With hybrid DFT (HSE06), we obtain for AlB2-type ScB2 [P6/mmm] a density of states within about 0.4 eV of the Fermi energy of 0.226 states/eV per atom.

With DFT-PBEsol, we obtain for P substituting for N in Mo3N2 [R-3m] (1 in 14) a density of states within about 0.4 eV of the Fermi energy of 0.538 states/eV per atom.

With vdW-DF2, we obtain for cubic Ag3Pt [#221] a density of states within about 0.4 eV of the Fermi energy of 0.316 states/eV per atom.

With hybrid DFT (HSE06), we obtain for orthorhombic AuCu5Pt6 [#71] a density of states within about 0.4 eV of the Fermi energy of 0.530 states/eV per atom.

With mBEEF, we obtain for monoclinic Al5NiTi [#8] a density of states within about 0.4 eV of the Fermi energy of 0.563 states/eV per atom.

With BEEF-vdW, we obtain for Ta4Ru5Zn [P4/mmm] a density of states within about 0.4 eV of the Fermi energy of 0.862 states/eV per atom.

Calculations on orthorhombic AlRu4Ti3 [#69] with hybrid DFT (HSE06) yield a density of states within about 0.4 eV of the Fermi energy of 0.309 states/eV per atom.

With DFT-PBEsol, we obtain for cubic O2Zn [#225] a density of states within about 0.4 eV of the Fermi energy of 1.143 states/eV per atom.

With DFT (LDA), we obtain for tetragonal IrMnPt2 [#123] a density of states within about 0.4 eV of the Fermi energy of 0.914 states/eV per atom and a largest on-site spin moment of 3.360 Bohr magnetons.

With hybrid DFT (HSE06), we obtain for a neutral Al vacancy in Rh7Al [Fm-3m] (32-atom cell) a density of states within about 0.4 eV of the Fermi energy of 0.714 states/eV per atom.

Calculations on iodine replacing tellurium in tetragonal Te2Zr3 [#139] (site fraction 1/10) with rVV10 yield a density of states within about 0.4 eV of the Fermi energy of 0.753 states/eV per atom.

Calculations on a neutral selenium vacancy (next to 3 Ti) in trigonal Mo3Se2Te6Ti [#156] (periodic cell with 36 atoms) with r2SCAN+rVV10 (remark: doubtful: a reported test of magnetic order or of stability may not show what is said of it) yield a density of states within about 0.4 eV of the Fermi energy of 0.159 states/eV per atom.

Calculations on NiSe [R-3m] with r2SCAN+D3(BJ) yield a density of states within about 0.4 eV of the Fermi energy of 0.739 states/eV per atom.

With DFT (r2SCAN), we obtain for hafnium replacing uranium in tetragonal Ir2Si2U [#139] (site fraction 1/6) a density of states within about 0.4 eV of the Fermi energy of 0.418 states/eV per atom, a spin polarization near EF of 5.11 %, a net spin magnetisation per cell of 2.329 Bohr magnetons and a largest on-site spin moment of 2.264 Bohr magnetons.

With WC, we obtain for iron replacing ruthenium (site 5 of 7) in trigonal Co5Ru7 [#156] (Fe doping level: 4.76%) (remark: not the ground state) a density of states within about 0.4 eV of the Fermi energy of 1.108 states/eV per atom, a spin polarization near EF of -11.30 %, a net spin magnetisation per cell of 21.73 Bohr magnetons and a largest on-site spin moment of 2.057 Bohr magnetons.

Calculations on a neutral Sc vacancy (site 3 of 3) in Sc5PS4 [Immm] (30-atom cell) with DFT-PBEsol yield a density of states within about 0.4 eV of the Fermi energy of 0.406 states/eV per atom.

With DFT-PBEsol, we obtain for a neutral Al vacancy (12-fold site) in YRhAl5 [P4/mmm] (56-atom cell) a density of states within about 0.4 eV of the Fermi energy of 0.295 states/eV per atom.

Calculations on monoclinic Au4Y [#12] with DFT-PBEsol yield a density of states within about 0.4 eV of the Fermi energy of 0.272 states/eV per atom.

Calculations on monoclinic HfS3TeW [#8] with rVV10 yield a density of states within about 0.4 eV of the Fermi energy of 0.528 states/eV per atom, an arithmetic mean of the Voigt and Reuss shear moduli of 22.77 GPa, a polycrystalline Young's modulus (Hill) of 56.82 GPa, a highest Γ-point phonon frequency of the simulation cell of 331.7 cm⁻¹ and a Poisson's ratio (Voigt–Reuss–Hill average) of 0.248.

Calculations on Au substituting for Pt (site 1 of 3) in V2RhPt5 [Pbam] (1 in 20) with DFT (LDA) yield a density of states within about 0.4 eV of the Fermi energy of 1.062 states/eV per atom, a spin polarization near EF of 57.94 %, a net spin magnetisation per cell of 7.992 Bohr magnetons and a largest on-site spin moment of 1.289 Bohr magnetons.

With DFT-PBEsol, we obtain for the neutral carbon self-interstitial in hexagonal ordered Hf0.5Ti1.5C [#194] (periodic cell with 48 atoms) (remark: doubtful: the cells may differ in a second way, such as a distortion that only some of them made, so their differences needn't come from the stated change) a density of states within about 0.4 eV of the Fermi energy of 0.582 states/eV per atom.

Calculations on a neutral He interstitial in YRuGa5 [P4/mmm] (28-atom cell) with DFT (r2SCAN) yield a density of states within about 0.4 eV of the Fermi energy of 0.310 states/eV per atom.

With rev-vdW-DF2, we obtain for a neutral zirconium-on-gallium antisite in tetragonal GaIrZr4 [#124] (periodic cell with 24 atoms) a density of states within about 0.4 eV of the Fermi energy of 1.163 states/eV per atom.

With DFT (r2SCAN), we obtain for monoclinic S8V5 [#12] a density of states within about 0.4 eV of the Fermi energy of 0.333 states/eV per atom, a spin polarization near EF of 84.61 % and a largest on-site spin moment of 1.902 Bohr magnetons. Experimentally, it has an ordered moment of 1.5 μB (for V, neutron diffraction).